Calculated properties

With GGA-PBE, we obtain for an orthorhombic ordered Cs₀.₅Rb₀.₅AuSe(010) slab (Amm2, no. 38) (3.6 Å film) an E_vac − E_CBM of 2.51 eV.
With rev-vdW-DF2, we obtain for a 2D sheet of rhombohedral PbSi₃C₃Sn (R3m, no. 160) (2 layers) a mean nearest-neighbor separation of 2.061 angstrom, a thickness t measured between outermost atomic centres of 25.03 angstrom and a mean layer spacing of 14.36 angstrom.
With r²SCAN, we obtain for an orthorhombic AuCuSn₈(100) slab (C222, no. 21) (12.9 Å film) (remark: doubtful: it includes the strain energy of another functional's geometry) a surface energy σ of 0.51 J m-2.
Calculations on Sb substituting for Sn (site 2 of 2) in Sn3GeO8 (Immm) (1 in 6) with r²SCAN+D3(BJ) (remark: doubtful: it includes the strain energy of another functional's geometry) yield a substitution energy E_sub of 1.96 eV.
Calculations on B3 aluminum phosphide with PET-OMat-S (machine-learned potential) yield a V/N of 20.9 Å3/atom.
Calculations on the (11-20) surface of RuCuAl4 (R-3m) (6.1 Å film) with GGA-PBEsol yield an average DOS within approximately ±0.2 eV of the Fermi level of 0.634 states/eV per atom.
With vdW-DF, we obtain for a trigonal HfTi₂N₃(10-10) slab (P-3m1, no. 164) (5.3 Å film) an average DOS within approximately ±0.2 eV of the Fermi level of 0.492 states/eV per atom.
Calculations on trigonal ordered Mg₀.₅Cd₀.₅Te (P3m1, no. 156) with PET-OMat-S (machine-learned potential) yield a ΔH_f of -0.67 eV atom⁻¹.
With GGA-PBE, we obtain for B incorporated on the C sublattice (site 3 of 3) in 6H-silicon carbide (1 in 24) a cell parameter a of 3.099 angstrom, a length of lattice vector c of 15.26 angstrom, a ⟨d_NN⟩ (dopant site, 4-fold coordination) of 1.953 angstrom and a relative variation of the volume per atom of 0.905 %.
Calculations on a slab model of the (001) surface of gold (Au) (about 10 Å thick, with Cu for the outermost Au) with RPBE yield an average DOS within approximately ±0.2 eV of the Fermi level of 0.312 states/eV per atom.
With GGA-PBEsol, we obtain for monoclinic Hf₅ZrN₆ (P2/m, no. 10) a cell parameter a of 5.513 angstrom, a unit cell dimension b of 3.181 angstrom and a length of lattice vector c of 7.801 angstrom.
Calculations on tetragonal ordered Ba₁.₅Sr₀.₅AlNbO₆ (I4mm, no. 107) with rSCAN (remark: doubtful: it includes the strain energy of another functional's geometry) yield a ΔH_mix relative to Sr₂AlNbO₆ (P4/mmm) and Ba₂AlNbO₆ (P4/mmm) of 2.614 meV atom⁻¹.
With DFT-LDA, we obtain for a trigonal Ga₃P₂As(11-20) slab (P3m1, no. 156) (7.8 Å film) (remark: doubtful: it includes the strain energy of another functional's geometry) a surface energy σ of 0.93 J m-2.
Calculations on an orthorhombic Ta₂HfSi₆(001) slab (C222, no. 21) (13.3 Å film) with GGA-PBE (remark: doubtful: it includes the strain energy of another functional's geometry) yield a surface energy σ of 2.40 J m-2.
With PBE+rVV10L, we obtain for orthorhombic MgTiN₂ (Pnma, no. 62) a calculated energy band gap of 0.63 eV.
Calculations on cubic Laves phase LaRu₂ with r²SCAN yield an average DOS within approximately ±0.4 eV of the Fermi level of 1.312 states/eV per atom.
Calculations on monoclinic GeSi₂N₄ (Pm, no. 6) with GGA-PBE yield a calculated largest eigenvalue gap in the neighborhood of the Fermi level of 3.729 eV and a calculated gap between the highest occupied and lowest unoccupied levels of 3.729 eV.
With PBE+D3(BJ), we obtain for trigonal InBP₂ (P3m1, no. 156) an average DOS within approximately ±0.2 eV of the Fermi level of 0.107 states/eV per atom.
With GGA-PBEsol, we obtain for rhombohedral ordered CuIn₀.₅Al₀.₅O₂ (R-3m, no. 166) a ΔH_f of -1.55 eV atom⁻¹.
With GGA-PBEsol, we obtain for the (11-20) surface of InGa2As2Sb (P3m1) (8.5 Å film) (remark: doubtful: the k-points may have missed a band edge, or a crossing of bands) an E_vac − E_CBM of 3.77 eV.
With r²SCAN, we obtain for cubic ordered InAs₀.₂₅P₀.₇₅ (P-43m, no. 215) a maximum phonon frequency at Γ (simulation cell) of 315.3 1/cm and a ΔH_mix relative to InAs (F-43m) and InP (F-43m) of 4.267 meV atom⁻¹.
Calculations on a 2D sheet of monoclinic germanium phosphide (1 layer) with DFT-LDA yield a calculated minimum direct band gap of 1.848 eV. When bulk GeP (C2/m) is measured, the band gap is 0.9 eV.
With GGA-PBE, we obtain for a monoclinic gallium(III) oxide(100) slab (12.1 Å film) an ionization potential (IP) of 7.03 eV.
With r²SCAN+rVV10, we obtain for As incorporated on the S sublattice (next to 3 Zr) in trigonal ordered Hf₀.₅Zr₀.₅S₂ (P-3m1, no. 164) (1 in 16) (remark: doubtful) a net spin magnetization integrated over the cell of 0.312 μB and a largest local magnetic moment (spin contribution) of 0.088 μB.
Calculations on a neutral vacant H site in cubic perovskite strontium lithium hydride (40-atom cell) with GGA-PBEsol yield a mean radial displacement of the defect's first coordination shell (positive outward) of 0.012 angstrom and a max. displacement of host atoms of 0.036 angstrom.
With GGA-PBE, we obtain for C substituting for N (next to 1 Ge and 2 Si) in Ge3Si3N8 (P-6) (12.5% C) a net spin magnetization integrated over the cell of 1 μB and a largest local magnetic moment (spin contribution) of 0.864 μB.
Calculations on a 2D sheet of monoclinic ordered BiSbSe₁.₅Te₁.₅ (C2/m, no. 12) (2 layers) with r²SCAN+D4 (remark: doubtful: it includes the strain energy of another functional's geometry) yield a cleaving energy of 0.22 J m-2.
With PET-OMat-S (machine-learned potential), we obtain for a neutral Ag antisite on the Cu site (site 4 of 4) in monoclinic AgCu₇O₄ (C2/m, no. 12) (36-atom cell, from the pure elements) an E_f of 0.59 eV.
Calculations on a 2D sheet of monoclinic ordered Hf₀.₅Zr₀.₅Se₂ (P2₁/m, no. 11) (2 layers) with HSE06@PBE (remark: doubtful: the step to a band edge, which was taken from another method's bands, may not hold here) yield an E_vac − E_CBM of 4.75 eV.
Calculations on a zinc-blende cadmium sulphide(110) slab (F-43m, no. 216) (8.3 Å film) with MACE-MPA-0 (machine-learned potential) yield a surface energy σ of 0.32 J m-2.
With GGA-PBEsol, we obtain for Cl incorporated on the O sublattice (12-fold site) in monoclinic lanthana (La₂O₃) (C2/m, no. 12) (under -4.5% of biaxial strain in the (11-20) plane, 1 in 15) a calculated largest eigenvalue gap in the neighborhood of the Fermi level of 3.110 eV and a calculated gap between the highest occupied and lowest unoccupied levels of 0.000 eV. In the lab, undoped La2O3 (P-3m1) shows a band gap of 6.0 eV (indirect, approximate).
With revPBE+D3(BJ), we obtain for B incorporated on the Sn sublattice (next to 1 C) in monoclinic Sn₂CGe (Cm, no. 8) (1 in 18) an average DOS within approximately ±0.4 eV of the Fermi level of 0.155 states/eV per atom.